- MnI2 [C2/m]: mBJ magnetic moment per atom 0.00 μB/atom
- Ge2Ga2O5 [P-3m1]: r2SCAN+rVV10 E_f -1.27 eV per atom
- Ga3PAs2 [Cc]: MACE-MPA-0 (machine-learned potential) E_f -0.38 eV per atom
- Mo3VSe4Te4 [Cm], +0.5% uniaxial strain along [100]: r2SCAN+rVV10 average volume per atom 23.2 Å³/atom
- Cd2SeTe [R3m], +2.4% biaxial strain in the (0001) plane: bond-order (force field) lowest zone-center optical phonon frequency (negative if imaginary) 56.91 cm⁻¹
- tetragonal BaTiO3 [P4mm], +1.5% biaxial strain in the (100) plane: CHGNet 0.3.0+D3(BJ) (machine-learned potential) total energy per atom referenced to zero strain 3.723 meV per atom, average in-plane stress (tensile positive) 2.916 GPa
- brookite TiO2 [Pbca], -3% uniaxial strain along [010]: PBE first-shell O bond distance (max.) 2.081 Å, mean strain normal to the load axis 1.067 %
- NaLaZr2O6 [Fm-3m]: PBE D_calc 5.157 g/cm^3, mean Zr-site bond distance (CN = 6) 2.069 Å
- CuCl2 [P4/mmm]: PBE+D3(BJ) E_f -0.32 eV per atom; vs lab value: CuCl2 (C2/m): formation enthalpy -51.6 kcal/mol (298 K)
- fluorite-type RuO2: PBEsol E_f -0.99 eV per atom; vs lab value: RuO2 (P42/mnm): formation enthalpy -72.8 kcal/mol (298 K)
- matlockite-type BaFBr [P4/nmm]: HSE06 theoretical VBM–CBM gap 6.04 eV; vs lab value: band gap 8.3 eV (excitation spectrum threshold)
- CrNbO4 [Cmcm]: PET-OMat-S+D3(BJ) (machine-learned potential) (remark: not the ground state) modulus of rigidity (Hill average) 56.33 GPa, Young's modulus (Voigt–Reuss–Hill average) 139.4 GPa, isotropic Poisson ratio (VRH) 0.237, longitudinal sound speed in the polycrystalline material 6.036 km s⁻¹, transverse sound velocity v_t of the polycrystalline aggregate 3.543 km s⁻¹, θ_D^el 498.8 K; vs lab value: CrNbO4 (alloy, P42/mnm): shear modulus 100 GPa, Young's modulus 253 GPa